Simulation summary

[r²SCAN+rVV10] trigonal Zr2PtS3Se3 [P3m1] (remark: without LO-TO splitting): highest-frequency Γ mode without LO–TO splitting = 333 1/cm
[LDA] Cd4SeTe3 [P4/mmm]: lowest optical-branch frequency at the BZ center (negative for an imaginary mode) = 12.70 1/cm
[optB88-vdW] FeIr5 [Cmmm]: mean density of states in a window of roughly ±0.4 eV centred on E_F = 1.089 states/eV per atom, maximum site-projected spin moment = 2.420 μB
[PBEsol] trigonal Al2In2NSb3 [P3m1]: theoretical electronic band gap = 0.00 eV
[PET-MAD-S 1.6 (machine-learned potential)] monoclinic PbSnSr2Si [Pm]: E_f = -0.50 eV/atom
[PET-MAD-S 1.6+D3(BJ) (machine-learned potential)] monoclinic Ga2In2STeSe2 [Pm]: E_f = -0.61 eV/atom
[PBEsol] Al3NP2 [P3m1]: volume per atom = 16.8 Å³/atom
[PET-OMat-S (machine-learned potential)] ZrPtGeSi [Pmn21]: lowest optical-branch frequency at the BZ center (negative for an imaginary mode) = 61.63 1/cm
[r²SCAN] monoclinic VTa2MoC2 [Pm]: mean density of states in a window of roughly ±0.2 eV centred on E_F = 0.429 states/eV per atom, isotropically averaged Drude plasma energy = 4.026 eV, ρ × λ (directional average) = 14.17 10⁻¹⁶ Ω m²
[PBEsol] tetragonal CdMgGe2P4 [I-4]: elastic stiffness c13 = 57.46 GPa, elastic stiffness c33 = 89.80 GPa, elastic stiffness c44 = 45.94 GPa, polycrystalline Poisson's ratio ν (Hill average) = 0.296, longitudinal sound velocity v_l (polycrystalline) = 5.498 km s⁻¹, transverse sound velocity v_t of the polycrystalline aggregate = 2.958 km s⁻¹
[PBEsol] K2TiRuO6 [Fm-3m]: E_f = -1.89 eV/atom
[PET-MAD-S 1.6+D3(BJ) (machine-learned potential)] Mg4PAsI2 [P2/m]: G_VRH = 27.41 GPa, aggregate Young's modulus Y (VRH) = 68.62 GPa, highest Gamma-point phonon wavenumber of the calculated cell = 325.4 1/cm, polycrystalline Poisson's ratio ν (Hill average) = 0.252, longitudinal sound velocity v_l (polycrystalline) = 4.545 km s⁻¹, transverse sound velocity v_t of the polycrystalline aggregate = 2.618 km s⁻¹
[PET-OMAD-S (machine-learned potential)] Cd5ZnSeS3Te2 [Cm]: lowest optical-branch frequency at the BZ center (negative for an imaginary mode) = 25.15 1/cm
[PBEsol] orthorhombic Al2GaYN4 [Pmm2]: bulk elastic modulus = 164 GPa
[r²SCAN] orthorhombic Al4InP3As2 [Imm2], -2.4% isotropic strain within the (001) plane (remark: without LO-TO splitting): highest-frequency Γ mode without LO–TO splitting = 460 1/cm
[r²SCAN+D3(BJ)] monoclinic PtSnZrSe6 [Cm]: theoretical electronic band gap = 0.90 eV
[PBEsol] Ga4PAsSb2 [Amm2]: G_VRH = 35.52 GPa, aggregate Young's modulus Y (VRH) = 89.23 GPa, polycrystalline Poisson's ratio ν (Hill average) = 0.256, estimated Vickers hardness (empirical correlation) = 5.364 GPa, longitudinal sound velocity v_l (polycrystalline) = 4.538 km s⁻¹, transverse sound velocity v_t of the polycrystalline aggregate = 2.599 km s⁻¹
[PBEsol] triclinic InLiRb2Br2Cl4 [P-1]: θ_D from elastic constants = 144.3 K
[HSE06] tetragonal CuRh2Nb [P4/mmm] (remark: without LO-TO splitting): highest-frequency Γ mode without LO–TO splitting = 235 1/cm
[AM05] rhombohedral AlGaIn2Sb4 [R3m]: volume per atom = 32.0 Å³/atom
[r²SCAN] rhombohedral AlIn2ScN4 [R-3m], P = 4 GPa: relative volume variation = -1.812 %
[r²SCAN] AuAgCu2 [P4/mmm]: E_f = 0.01 eV/atom
[PET-MAD-S 1.6+D3(BJ) (machine-learned potential)] orthorhombic SZO [Imma]: volume per atom = 13.8 Å³/atom [experiment: SrZrO3 (Pnma): volume 13.79 Å³/atom (diffraction)]
[LDA] CoPd2Al3 [P-3m1]: volume per atom = 12.9 Å³/atom
[PBEsol] tetragonal ZnCdSe2 [P-4m2], -2% isotropic strain within the (001) plane (remark: doubtful): static k value = 11.8
[PET-OMat-S (machine-learned potential)] tetragonal NiIr3Si2 [P-4m2]: E_f = -0.48 eV/atom
[r²SCAN] monoclinic Ba2O2Te [C2/m]: E_f = -2.00 eV/atom
[PBEsol] monoclinic CaAsN [P21/m]: lowest optical-branch frequency at the BZ center (negative for an imaginary mode) = 83.04 1/cm
[r²SCAN+D3(BJ)] trigonal SnNb2Se6 [P-3m1]: density = 6.145 g/cm3, mean distance to the closest neighbouring atom = 2.633 Å, lattice constant a = 3.612 Å, lattice constant c = 18.61 Å, mean bond length between the Nb site and its 6 nearest neighbours = 2.622 Å
[LDA] tetragonal GaMn4C [I422] (remark: not the ground state; doubtful): lowest optical-branch frequency at the BZ center (negative for an imaginary mode) = -123.6 1/cm
[HSE06] tetragonal IrRh2Sb [I4/mmm]: theoretical electronic band gap = 0.00 eV
[r²SCAN+D3(BJ)] monoclinic SnIrSe4 [C2/m]: E_f = -0.39 eV/atom